{"formula": "YCN2F", "sg": "Cmcm", "xc": "DFT-PBEsol", "remark": "without LO-TO splitting", "highest Γ-point phonon frequency [cm-1]": 2104}
{"formula": "rock-salt InAs", "sg": "Fm-3m", "xc": "HISS", "remark": "without LO-TO splitting", "highest Γ-point phonon frequency [cm-1]": 107, "experiment": "InAs (zincblende, F-43m): highest zone-centre phonon = 217.4 cm⁻¹ (300 K, polarized micro-Raman)"}
{"formula": "Ba2InO3F", "sg": "P4/nmm", "case": "+2% biaxial strain in the (001) plane", "xc": "DFT-PBEsol", "computed minimum vertical band gap [eV]": 2.746}
{"formula": "Mg3BeTe4", "sg": "I-42m", "xc": "DFT-PBEsol", "K_0 [GPa]": 41}
{"formula": "CoLaSi", "sg": "P4/nmm", "case": "lattice fixed to that of YCoSi", "xc": "DFT-r2SCAN", "lowest zone-centre optic mode frequency (negative when imaginary) [cm-1]": 102.5}
{"formula": "Sn2Co2Ge", "sg": "P-3m1", "case": "lattice fixed to that of Co2Al2Ge", "xc": "DFT-PBEsol", "remark": "without LO-TO splitting", "highest Γ-point phonon frequency [cm-1]": 345}
{"formula": "InScCu2S3Te", "sg": "P1", "xc": "vdW-DF3-opt2", "computed energy band gap [eV]": 0.82}
{"formula": "GeSi4C5", "sg": "P3m1", "case": "lattice fixed to that of SnSi4C5", "xc": "DFT-HSE06", "computed minimum vertical band gap [eV]": 3.858}
{"formula": "In3P2N", "sg": "I-4m2", "xc": "DFT-r2SCAN", "ρ_calc [g/cc]": 5.307, "mean nearest-neighbour (NN) spacing [Å]": 2.388, "length of lattice vector a [Å]": 3.980, "c [Å]": 16.61, "⟨d⟩ from the N site to its 4 NNs [Å]": 2.261}
{"formula": "Al3Ni4Nb2Ge3", "sg": "I4/mmm", "case": "at 20 GPa", "xc": "HISS", "average volume per atom [Å^3/atom]": 12.0}
{"formula": "SnPb3STe3", "sg": "Pmm2", "xc": "HISS", "computed energy band gap [eV]": 0.33}
{"formula": "Al2In2CaBaTe8", "sg": "P422", "xc": "DFT-r2SCAN", "lowest zone-centre optic mode frequency (negative when imaginary) [cm-1]": 41.36, "⟨ε_∞⟩": 7.394, "orientationally averaged refractive index in the long-wavelength limit": 2.719}